First-principles data

## α-manganese telluride, biaxially strained by -1% in the (0001) plane
hybrid DFT (HSE06) results
magnetization M: 0.00 Bohr magnetons per atom

## MnSnSe3 (R3), +2% uniaxial strain along [0001]
hybrid DFT (HSE06) results
magnetization M: 0.76 Bohr magnetons per atom

## gamma-nickel
DFT-PBE results
magnetization M: 0.63 Bohr magnetons per atom
measured: saturation moment per atom 0.61 μB (fcc, 0 K)

## LuCoNi4Pb (Pnma)
DFT-PBE results
magnetization M: 0.00 Bohr magnetons per atom

## FeTe, sheet, on the lattice of FeSe
hybrid DFT (HSE06) results
magnetization M: 1.48 Bohr magnetons per atom

## Li$_2$MnV$_3$O$_8$ (P6$_3$mc)
AM05 results
magnetization M: 0.56 Bohr magnetons per atom

## Fe$_3$PdNi$_2$ (C2/m), biaxially strained by -1% in the (001) plane
WC results
magnetization M: 1.60 Bohr magnetons per atom

## SrRuO3 (I4/mcm)
LAK results
magnetization M: 0.40 Bohr magnetons per atom
measured: SrRuO3 (orthorhombic perovskite, Pnma): saturation moment per atom 0.32 μB (single crystal, magnetization)

## RuBiFe$_2$O$_6$ (R3), at 3 gigapascals
AM05 results
magnetization M: 0.10 Bohr magnetons per atom

## MoVS$_4$ (P$\bar{6}$m2), biaxially strained by +2% in the (0001) plane
DFT (LDA) results
magnetization M: 0.09 Bohr magnetons per atom

## FeCo$_2$Ni (P3m1)
DFT-PBE results
magnetization M: 1.58 Bohr magnetons per atom

## Co$_4$Mn$_3$Al (Im$\bar{3}$m)
DFT-PBEsol results
magnetization M: 1.50 Bohr magnetons per atom

## VSnSe$_2$S$_2$ (P3m1), -4.5% [1$\bar{1}$00] uniaxial strain, lateral dimensions fixed
PBE+D3(BJ) results
magnetization M: 0.18 Bohr magnetons per atom

## Sr2GeMnO6 (P-3m1), at 4.5 GPa
PBEsol0 results
remark: not the ground state
magnetization M: 0.30 Bohr magnetons per atom

## FeSb (iron monoantimonide) (P6$_3$/mmc), spins antiparallel between neighbouring (10$\bar{1}$0) planes
WC results
magnetization M: 0.00 Bohr magnetons per atom

## Co$_2$AgPd (P$\bar{6}$m2), +1.6% [1$\bar{1}$00] uniaxial strain, lateral dimensions fixed
DFT-PBE results
magnetization M: 0.98 Bohr magnetons per atom